Simulation summary

Formula, Symmetry, Case, Functional, Remark, Result, experiment
Mn2TiReO6, "R3, #146", -, r2SCAN+U, -, density 6.54 g/cm³, -
lanthanum oxyhydroxide, "P2_1, #4", -, r²SCAN, -, magnetic moment 0.00 μB per atom, -
RhPd4Pt3, "R-3m, #166", -, GGA-PBE, -, formation energy -0.01 eV per atom, -
SrTaAsO6, "P-6c2, #188", -, r²SCAN, -, magnetic moment 0.00 μB per atom, -
RbUN2, "Imma, #74", -, r²SCAN, -, volume 20.0 Å³ per atom, -
CaSe, P63/mmc, -, r²SCAN, -, density 3.73 g/cm³; energy above competing phases 77 meV/atom; cohesive energy 4.55 eV/atom, "CaSe (Fm-3m): density 3.82 g/cm³, cohesive energy 185 kcal/mol"
YInF6, "R-3, #148", -, r²SCAN, -, bulk modulus 6 GPa, -
Mg3FeH6, P63/mmc, -, r²SCAN, -, formation energy -0.19 eV per atom, -
Rb3Cu3As2, R-3m, temperature: 600, "self-consistent phonons (a learned potential corrected by PBEsol, on DFT's structure as the potential relaxed it when warm)", -, "lowest static frequency in the superlattice at 600 K by SCPH in a potential corrected to PBEsol 18 cm⁻¹; static frequency of the softest mode that doubles the cell at 600 K by SCPH in a potential corrected to PBEsol 27 cm⁻¹; static frequency of the lowest optical mode at Γ at 600 K by SCPH in a potential corrected to PBEsol 47 cm⁻¹; static frequency of the lowest optical mode at Γ, if it's polar, at 600 K by SCPH in a potential corrected to PBEsol 47 cm⁻¹; anharmonicity σ at 600 K by SCPH in a potential corrected to PBEsol 0.41; volume at 600 K by SCPH in a potential corrected to PBEsol 27.60 Å³ per atom", -
CsTlF3, "Fm-3m, #225", -, r²SCAN, -, density 5.97 g/cm³; energy above competing phases -15 meV/atom; cohesive energy 3.52 eV/atom, -
YUB8, "Cmmm, #65", -, r²SCAN, -, largest atomic moment 1.90 μB; magnetisation 0.00 T; size of the spin polarisation at Fermi level 0.0 %; lead of parallel spins over the best other order -95 meV per magnetic atom, -
CsMnCrTe2, "Cccm, #66", -, r²SCAN, -, density 5.15 g/cm³; energy above competing phases 19 meV/atom; cohesive energy 3.17 eV/atom, -
Hg2CdSe3, Imm2, -, HSE, -, calculated least direct gap 0.36 eV, -
La2CuBr, R-3m, -, r²SCAN, -, calculated band gap 0.00 eV, -
tetragonal SrHfO3, I4/mcm, -, r²SCAN, -, volume 13.7 Å³ per atom, -
beta-germanium nitride, "P6_3/m, #176", -, r²SCAN, -, magnetic moment 0.00 μB per atom, -
Fe7ZnC, "I-4m2, #119", -, GGA-PBE, -, density 7.71 g/cm³; energy above competing phases 51 meV/atom; cohesive energy 4.77 eV/atom; states at Fermi level 0.83 per eV per atom, -
Cs2ThCl6, "Fm-3m, #225", -, r²SCAN, -, calculated band gap 5.34 eV, -
YRe2B6, Immm, -, GGA-PBE, -, magnetic moment 0.00 μB per atom, -
K35F39, I4/mmm, -, r2SCAN+rVV10, -, magnetic moment 0.00 μB per atom, -
Sr5Ti2O9, "I4/mmm, #139", -, r²SCAN, -, density 4.97 g/cm³; energy above competing phases 10 meV/atom; cohesive energy 6.02 eV/atom, -
rutile MnF2, P42/mnm, -, GGA-PBE, -, density 3.81 g/cm³; energy above competing phases -86 meV/atom; cohesive energy 4.41 eV/atom, "density 3980 kg/m³ (tetragonal, 298 K), cohesive energy 4.44 eV per atom (heats of formation)"
LiCuNbBr7, "C2/m, #12", -, TASK, -, calculated excess of the least direct gap over the band gap in TASK 0.04 eV, -
TlSrHfTaO6, "F-43m, #216", -, HSE, -, calculated least direct gap 3.09 eV, -
RbTiTe2, R3m, -, r2SCAN+rVV10, the magnetic order is undecided, magnetic moment 0.00 μB per atom, -
KSrCoF6, Cm, -, r2SCAN+U, -, magnetic moment 0.00 μB per atom, -
Cs2MgHgF6, "P6_3/mmc, #194", -, HSEsol, -, volume 17.0 Å³ per atom, -
K5Au4Cl, R-3m, -, r²SCAN, -, volume 29.8 Å³ per atom, -
Ag5Au3Hg4P8, "P2/m, #10", -, r2SCAN+rVV10, -, density 8.54 g/cm³; energy above competing phases 22 meV/atom; cohesive energy 2.99 eV/atom, -
GaTa4Te4S4, F-43m, -, GGA-PBE, -, largest atomic moment 0.08 μB; magnetisation 0.02 T; size of the spin polarisation at Fermi level 45 %; lead of parallel spins over the best other order 0.0 meV per magnetic atom, -
NiTa2S5, "Cmcm, #63", -, HSE, -, calculated least direct gap 0.43 eV, "band gap 0.3 eV (single crystal, 15 K, electronic Raman scattering)"
ordered KBr0.5Cl0.5, "R-3m, #166", -, HSEsol, -, volume 32.7 Å³ per atom, -